Computed values

crystal	symmetry	system	experimental value	theory	remark	result
Ti5Ge (100) surface	Cmmm, no. 65	film 5.8 angstroms in thickness	-	PBEsol	-	workfunction 3.97 eV
GaBiO4	Cmmm	S substituting for O (next to 1 Bi and 2 Ga), 1 in 16	-	PBEsol	-	calculated max. energy gap near EF 1.045 eV
Bi2Ge3O9	P6_3/m, no. 176	Ag-for-Bi substitution, site fraction 1/4	-	sX-LDA	-	calculated max. energy gap near EF 2.479 eV; calculated energy gap between occupied and unoccupied states 1.711 eV; net spin magnetisation per cell 2 Bohr magnetons; maximum site-projected spin moment 0.511 Bohr magnetons
Al2NiPt2Ru3	P4/mmm, no. 123	-	-	vdW-DF2	-	density of states within about 0.4 eV of the Fermi energy 0.934 states/eV per atom
AlGa2In3N6	P2, no. 3	-	-	r2SCAN	-	lattice constant a 4.767 Å; length of lattice vector b 4.734 Å; unit cell dimension c 7.395 Å
Ni9Pt2Mn	P-3m1, no. 164	-	-	MACE-MPA-0 (machine-learned potential)	-	B0 205 GPa
AlInAsSb (11-20) surface	P3m1, no. 156	film 10.8 angstroms in thickness	-	SCAN	-	ionization energy 4.96 eV
Sn7Ge6Si3	Pm, no. 6	neutral Sn-on-Si antisite defect (site 1 of 3), 32-atom supercell, elemental reference states	-	BEEF-vdW	doubtful: it includes the strain energy of another functional's geometry	E_f 0.13 eV
AlAu2Sr2	Fdd2, no. 43	-	-	SevenNet-0 (machine-learned potential)	without LO-TO splitting	highest Γ-point phonon frequency 245 cm-1
Pd3As	P1, no. 1	Si-for-As substitution, site fraction 1/8	-	r2SCAN-L	doubtful: it includes the strain energy of another functional's geometry	substitution energy E_sub -0.79 eV
Al4Au3MgCa2	P-4m2, no. 115	neutral H in an interstitial position, 30-atom supercell, elemental reference states	-	PET-OMat-S (machine-learned potential)	-	E_f -0.07 eV
NiFe2Mn (11-20) surface	P3m1, no. 156	film 7.3 angstroms in thickness	-	MS0	-	net spin moment 2.64 μB per atom
GaPd4Ba2Sb3	P-4m2, no. 115	neutral Ga-on-Pd antisite defect (site 2 of 3), 30-atom supercell, elemental reference states	-	HSE06	doubtful: it includes the strain energy of another functional's geometry	E_f 0.59 eV
Ca3SiO4Br2	P-1, no. 2	-	-	HSE06	doubtful	directionally averaged hole effective mass (harmonic mean) 1.076 mₑ
AuPd3La2P4	P-4m2, no. 115	neutral P-on-Au antisite defect, 40-site supercell	-	rev-vdW-DF2	-	density of states within about 0.4 eV of the Fermi energy 0.364 states/eV per atom
Mg3S2Se	Cm, no. 8	-	-	mBJ	-	directionally averaged hole effective mass (harmonic mean) 0.896 mₑ
Ag2SiSeTe2	Cmc21	(010) surface, 7.4 Å film	-	LDA	-	CBM depth below vacuum 4.36 eV
AsNbO4	P21	neutral As interstitial, 24-atom cell	-	HSE06	-	max. displacement of host atoms 0.718 Å
In3Ga2P2As3	Cm	Ge substituting for P (next to 2 Ga and 2 In), 1 in 6	-	r2SCAN	-	lattice constant a 13.74 Å; length of lattice vector b 4.129 Å; unit cell dimension c 10.15 Å; average distance from the dopant site to its 4 nearest neighbors 2.525 Å; relative variation of the volume per atom 0.798 %
CsPdTe	C2/m	neutral Cs vacancy, 36-atom cell	-	r2SCAN+SOC	-	density of states within about 0.4 eV of the Fermi energy 0.432 states/eV per atom
Al3Cr (0001) surface	P6_3/mmc, no. 194	film 9.1 angstroms in thickness	-	TM	-	E_surf 1.41 J/m²
Ga4Cu4Ca3 (001) surface	I-43m, no. 217	film 11.1 angstroms in thickness	-	HSE06	-	workfunction 4.19 eV
TiYGe	I4/mmm, no. 139	-	volume = 20.85 Å³/atom (diffraction)	PBEsol	-	atomic volume 20.4 Å³ per atom
Al5Si	P-62m, no. 189	-	-	LDA	-	density of states within about 0.2 eV of the Fermi energy 0.457 states/eV per atom
CuMoTi	P4/nmm, no. 129	Ta-for-Ti substitution, site fraction 1/8	-	PBEsol	-	substitution energy E_sub 0.49 eV
ScHf3Zn8	P3m1	neutral Hf vacancy (next to 4 Hf and 12 Zn), 36-atom cell, from the pure elements	-	PBEsol	-	E_f 1.98 eV
WBaN3	P1, no. 1	O-for-N substitution (site 5 of 6), site fraction 1/18	-	r2SCAN	-	lattice constant a 3.813 Å; length of lattice vector b 6.504 Å; unit cell dimension c 6.683 Å; average distance from the dopant site to its nearest neighbor 2.018 Å; relative variation of the volume per atom -0.012 %
GaAg2BaGe	-	(100) surface slab, ca. 9 Å thick, in the ordered crystal's own setting	-	r2SCAN	-	density of states within about 0.2 eV of the Fermi energy 0.584 states/eV per atom
Al4Rh3	R-3m, no. 166	-	-	PBEsol	-	density of states within about 0.4 eV of the Fermi energy 0.421 states/eV per atom
Bi4HgZnRb4Cs4	C2/m, no. 12	-	-	PET-MAD-S 1.6 (machine-learned potential)	-	formation energy per atom -0.51 eV/atom
Fr4OCl2	-	(100) surface slab, ~14 Å thick, indexed on the ordered crystal's axes, outermost Fr replaced by Cs	-	HISS+SOC	-	calculated direct gap Eg,dir 1.860 eV
Cu2Co3 (10-11) surface	R-3m, no. 166	film 4.3 angstroms in thickness	-	r2SCAN	-	workfunction 4.46 eV